crystal; space group; case; method; remark; result; experiment
MnFe2Pd4Ni5; Pmm2; -1.2% biaxial strain in the (100) plane; GGA-PBEsol; -; "lattice constant a 3.734 Å; lattice constant b 3.646 Å; lattice constant c 10.71 Å; density 10.09 g/cm³; mean distance to the nearest neighbour 2.498 Å; shortest distance from Mn to its first shell of neighbours 2.556 Å"; -
As₄S₃Se₃; -; atomically thin sheet; GGA-PBE; -; formation energy -0.10 eV per atom; -
barium neodymium protactinium oxide Ba₂NdPaO₆; Fm3̄m, no. 225; -; HSE06 hybrid DFT; -; theoretical band gap 4.49 eV; -
O3-type VNaS₂; -; -; GGA-PBEsol; not the ground state; "density of states within about 0.2 eV of the Fermi level 1.049 states/eV per atom; mean Fermi velocity 0.838 10⁵ m/s; spin polarisation near the Fermi level 99.10 %; largest spin moment on one atom 1.827 μB"; -
titanium niobium silicide Ti₃NbSi₈; C222, no. 21; -; SevenNet-l3i5 (machine-learned potential); -; formation energy -0.58 eV per atom; -
lanthanum lutetium oxide LaLuO₃; P2₁/m, no. 11; -; GGA-PBEsol; -; volume 14.2 Å³ per atom; -
scandium gallium aluminum oxide Sc₂GaAlO₆; P6̄m2, no. 187; biaxially strained by -2.4% in the (0001) plane; PW91; -; theoretical band gap 3.11 eV; -
RbPbBr3; Pm-3m; on the lattice of RbCdBr3; r2SCAN meta-GGA; -; hole mass (harmonic mean over directions) 0.063 m_e; -
titanium nitride TiN; -; -; DFT-LDA; -; bulk modulus 325 GPa; bulk modulus = 288 GPa (rock salt (B1))
Mg₂SrCO; P3m1, no. 156; biaxially strained by -2.4% in the (101̄0) plane; SevenNet-0 (machine-learned potential); -; lowest optical phonon at the zone centre (negative if imaginary) 128.3 cm⁻¹; -
Sc2InN3; P-3m1; -; GGA-PBEsol; -; theoretical band gap 0.97 eV; -
Hf₂S₂SeTe; P3m1, no. 156; -; DFT-LDA; -; density of states within about 0.2 eV of the Fermi level 0.395 states/eV per atom; -
TaSnS3Se; P3m1; -; PBE+D3(BJ); -; volume 21.5 Å³ per atom; -
cesium cobalt nickel fluoride Cs₄Co₃NiF₁₂; I4/mmm, no. 139; -; PBE+U; -; magnetic moment 0.05 μB per atom; -
monoclinic HfO2; P21/c; +2% biaxial strain in the (001) plane; GGA-PBE; -; "longest distance from Hf to its first shell of neighbours 2.298 Å; strain normal to the (001) plane -1.653 %"; -
tantalum tin platinum telluride TaSnPt₂Te₈; P2/m, no. 10; -; PET-MAD-S 1.6 (machine-learned potential); -; volume 28.7 Å³ per atom; -
gold aluminum nitride AuAlN₂; R3m, no. 160; -; PET-MAD-S 1.6 (machine-learned potential); -; lowest optical phonon at the zone centre (negative if imaginary) 108.4 cm⁻¹; -
Sb₄S₃Te₃; C2/m, no. 12; biaxially strained by +1.5% in the (100) plane; PBE+D3(BJ); -; "longest distance from Sb to its first shell of neighbours 3.065 Å; strain normal to the (100) plane -1.510 %"; -
GeBi₂Te₄; -; atomically thin sheet, uniaxially strained in-plane by +1.6%, normal to a shortest lattice vector, remaining dimensions unchanged; GGA-PBE; -; electron affinity 4.36 eV; -
LiPt₄PBi₂; P4/mmm, no. 123; -; MACE-MPA-0 (machine-learned potential); -; volume 24.9 Å³ per atom; -
ZrGeO₄; P2₁/c, no. 14; -; GGA-PBEsol; -; "hole mass (harmonic mean over directions) 1.823 m_e; shear modulus (Hill average) 104.3 GPa; Young's modulus (Hill average) 269.1 GPa; Poisson's ratio (Hill average) 0.290; longitudinal speed of sound in a polycrystal 7.840 km/s"; -
intermetallic Ru₉Pt; P6̄m2, no. 187; biaxially strained by -1.5% in the (101̄0) plane; DFT-LDA; -; density of states within about 0.2 eV of the Fermi level 0.845 states/eV per atom; -
terbium yttrium cobalt carbide Tb₂YCo₁₃C₂; P6/mmm, no. 191; -; GGA-PBE; -; "lattice constant a 4.982 Å; lattice constant c 10.59 Å"; -
magnesium oxide MgO; -; at 4.5 gigapascals; GGA-PBE; -; volume 9.4 Å³ per atom; MgO (Fm-3m) at ambient pressure: volume = 9.34 Å³/atom (diffraction)